DFT-LDA gives cubic PtTl4 [Im-3m, No. 229] (at 3 GPa) an average volume per atom of 25.4 Å³/atom. GFN1-xTB (tight binding) predicts that Mo6PbS8 Chevrel phase ((0001) biaxial strain, ε = -3%) has an average volume per atom of 18.9 Å³/atom. Measurements on unstrained Mo6PbS8 (R-3) find a volume of 18.63 Å³/atom (diffraction). PET-OMat-S (machine-learned potential) gives PbHgSeTe [R3m] an average volume per atom of 29.9 Å³/atom. DFT (PBEsol) gives PdAuSn8 [C222] (+0.8% uniaxial strain along [010]) an average volume per atom of 24.2 Å³/atom.